## monoclinic GaTaO4 (gallium tantalate) [C2/m, #12], (110) facet, 10.8 Å slab
HSE06 hybrid DFT results
computed band gap: 5.35 eV
experiment: bulk GaTaO4 (P2/c): band gap 4.61 eV (powder, diffuse reflectance)

## triclinic Mo2VS4 [P-1, #2], point defect Cr_Mo, 1 out of 8
r2SCAN meta-GGA results
remark: doubtful: the cells may differ in a second way, such as a distortion that only some of them made, so their differences needn't come from the stated change
N(E) within ~0.4 eV of EF: 0.344 states/eV per atom
maximum atom-resolved spin moment: 2.031 μ_B

## TiIr2RhAl4 [R-3m]
r2SCAN meta-GGA results
remark: not the ground state
volume per atom: 13.9 Å^3/atom

## Ga3AlN2As2 [Cm], (010) surface, 3.5 Å film
HSE06 hybrid DFT results
computed band gap: 3.12 eV

## AgCuF3 [Pnma]
r2SCAN meta-GGA results
remark: doubtful: it relaxed to a cell whose proportions differ from the given one's by over 8%
volume per atom: 12.4 Å^3/atom

## cubic AlCuPtTi(110) [F-43m, #216], 10.8 Å slab
HSE06 hybrid DFT results
remark: doubtful: it includes the strain energy of another functional's geometry
surface energy σ: 1.89 J m⁻²

## orthorhombic BiPbO2Cl(110) [Cmcm, #63], 20.4 Å slab
DFT-LDA results
surface energy σ: 0.59 J m⁻²

## tetragonal MoKCs2Br4Cl2 [I4/mmm, #139]
MACE-MPA-0+D3(BJ) (machine-learned potential) results
volume per atom: 35.3 Å^3/atom

## orthorhombic RhZrAs(010) [Pnma, #62], 7.8 Å slab
r2SCAN meta-GGA results
N(E) within ~0.2 eV of EF: 0.531 states/eV per atom

## cubic PbTe2(001) [Pa-3, #205], 7.6 Å slab
HSE06 hybrid DFT results
remark: doubtful: it includes the strain energy of another functional's geometry
surface energy σ: 0.10 J m⁻²

## orthorhombic thallium bromide, nanosheet, 4 ML
rev-vdW-DF2 results
energy of cleavage: 0.32 J m⁻²

## In8Te3Se2S3 [Cm], neutral Te vacancy (site 1 of 3), 48-atom cell, from the pure elements
r2SCAN meta-GGA results
E_form: 0.51 eV

## Tl2PbI4 [C2/m]
r2SCAN meta-GGA results
remark: doubtful: it includes the strain energy of another functional's geometry
ΔHf: -0.86 eV atom⁻¹

## Sr2Au3Zn4Sn [P-4m2], Ba substituting for Sr, 25% Ba
r2SCAN meta-GGA results
N(E) within ~0.4 eV of EF: 0.440 states/eV per atom

## monoclinic ordered W0.5Mo0.5S0.5Te1.5 [P21/m, #11], nanosheet, layer count 1
HSEsol results
remark: doubtful
valence band maximum below the vacuum level: 5.55 eV

## orthorhombic Ag3PdBa4 [Pmm2, #25]
r2SCAN+D3(BJ)-ATM results
N(E) within ~0.4 eV of EF: 0.671 states/eV per atom

## tetragonal Cu3Ag(100) [P4/nmm, #129], 8.2 Å slab
r2SCAN meta-GGA results
electron work function: 4.36 eV

## AuAg4Sn, (010) film, about 9 Å thick (on the ordered crystal's own axes)
r2SCAN meta-GGA results
N(E) within ~0.2 eV of EF: 0.326 states/eV per atom

## WB4 [P63/mmc], (10-10) surface, 10.2 Å film
DFT (PBEsol) results
N(E) within ~0.2 eV of EF: 0.237 states/eV per atom

## rhombohedral Ag3Na2KP2 [R-3m, #166], point defect Na_K^×, 32 atoms per supercell
r2SCAN meta-GGA results
computed widest band gap in the vicinity of the Fermi level: 0.639 eV
computed E_gap (HOMO-LUMO): 0.639 eV

## rhombohedral SnSbAs2 [R3m, #160], point defect Al_Sn, 1 out of 7
DFT-LDA results
N(E) within ~0.4 eV of EF: 0.359 states/eV per atom

## orthorhombic ordered In0.2Al0.8Sb [Imm2, #44]
DFT-LDA results
computed band gap: 1.02 eV

## tetragonal Al4Cu [I4/mmm, #139]
LDA+U results
remark: doubtful: the k-mesh, or the interpolation on it, may be too coarse
N(E) within ~0.4 eV of EF: 0.315 states/eV per atom

## orthorhombic Sn4Mn [Fmmm, #69], point defect Mn_i^×, 30 atoms per supercell
DFT-LDA results
N(E) within ~0.4 eV of EF: 0.577 states/eV per atom
spin polarization near the Fermi level: -5.06 %
net spin magnetisation per cell: 3.102 μ_B
maximum atom-resolved spin moment: 3.240 μ_B